Simulation summary

compound  symmetry  case  theory  result  expt.
SrNiGe  Cmce  -  DFT (r2SCAN)  calculated band gap 0.00 eV  -
InCl3  R-3c  -  r²SCAN+rVV10  volume 24.1 Å³ per atom  -
NiSi2–Si junction (type B, doping density N = 2.4 × 10²⁰ cm⁻³)  -  -  PBEsol interface lineup with HSE06 bulk band edges including spin-orbit coupling  electron barrier 0.754 eV  -
RaBaO2  Pmmn  -  DFT (r2SCAN)  density 7.33 g/cm³; energy above competing phases 4 meV/atom; cohesive energy 4.93 eV/atom  -
TiOCl2  Imm2  -  DD-r²SCANH  excess of the least direct gap over the band gap by DD-r2SCANH 0.06 eV  -
Rh5Ga4Ge  R-3m  -  DFT (r2SCAN)  energy of formation -0.62 eV per atom  -
Zr2InCBi  R3m  (0001) surface  PET-MAD (on structures that it relaxed, not DFT)  barrier to splitting gaseous H2 by a learned potential, which relaxed the structures 0.67 eV  -
Ba2ZnTeO6  R-3m  -  hybrid DFT (HSE06)  calculated band gap 3.84 eV  band gap = 3.52 eV (12-layer polytype, powder, UV-visible absorption)
ThRh2B2C  I4/mmm  interstitial H  DFT (r2SCAN)  binding energy of one added H atom -0.84 eV; volume that one added H atom takes up 2.8 Å³; change of the cell's net moment with one H atom added 0.00 μB  -
NaBi2Te4  R-3m  -  DFT (r2SCAN)  energy of formation -0.38 eV per atom  -
Si: the Si(001) surface with 3 Al and 1 O added, structure 44e0ed  -  -  Ours   (PBEsol)  energy from the start -0.45 eV  -
Sc2RuIn  P4/mmm  -  r²SCAN+rVV10  energy of formation -0.66 eV per atom  -